Ti3ZrC2F4 (Pm) / r2SCAN+rVV10 / calculated band gap: 0.00 eV
CdCa2P2 (Cmc21) / r2SCAN+rVV10 / volume: 23.4 Å³ per atom [experiment: volume 23.95 Å³/atom (296 K, diffraction)]